[revPBE] Sr2YNbO6 (P21/c): static k value = 43; vs measured: static permittivity 32 (ceramic, microwave frequency)
[HSE06 hybrid DFT] Ca3Ga3TaSi2O14 (P321): static k value = 27; vs measured: static permittivity 16.5 (langasite type, single crystal, along a, 298 K)
[HSEsol] zinc-blende AlAs (F-43m): static k value = 10; vs measured: static permittivity 10.1 (zincblende, 300 K)
[r2SCAN+D4] fluorite-type BaF2: static k value = 8; vs measured: static permittivity 7.32 (fluorite, 298 K)
[DFT (PBEsol)] CaTe2O5 (P21/c): static k value = 13; vs measured: CaTe2O5 (phase not stated): static permittivity 19.3 (ceramic, at 10 GHz)
[r2SCAN, with HSE06's ε∞] NiTa2O6 (P4_2/mnm): static k value = 30; vs measured: static permittivity 25 (ceramic, at microwave frequency)
[revPBE+D3] SrGa2O4 (P2_1/c): static k value = 11; vs measured: static permittivity 9.2 (ceramic, microwave frequency, sintered at 1275 C)
[revPBE+D3] BeAl2O4 (Pnma): static k value = 9; vs measured: static permittivity 8.93 (chrysoberyl)
[DFT-LDA] 2H-MoSe2: static k value = 15; vs measured: static permittivity 17.8 (2H, in the basal plane, infrared reflectivity)
[r2SCAN meta-GGA] β-LiGaO2: static k value = 7; vs measured: static permittivity 8.5 (for longitudinal-wave transducer element)
[r2SCAN+rVV10] 2H-AlN: static k value = 8; vs measured: static permittivity 9
[HSEsol] columbite CaNb2O6: static k value = 18; vs measured: static permittivity 22.8 (298 K, component 11, at 5-500 kHz)
[PBE0] Ba2ZnSi2O7 (C2/c): static k value = 9; vs measured: static permittivity 7.5 (ceramic, microwave frequency)
[HSE06 hybrid DFT] delafossite CuAlO2 (R-3m): static k value = 8; vs measured: static permittivity 9.3 (single crystal, in the basal plane, infrared reflectance and fringe fit)
[r2SCAN+rVV10, with HSE06's ε∞] MnNb2O6 (Pbcn): static k value = 23; vs measured: static permittivity 22.4 (ceramic, microwave frequency)
[r2SCAN+D3] ZrSe3 (P2_1/m): static k value = 12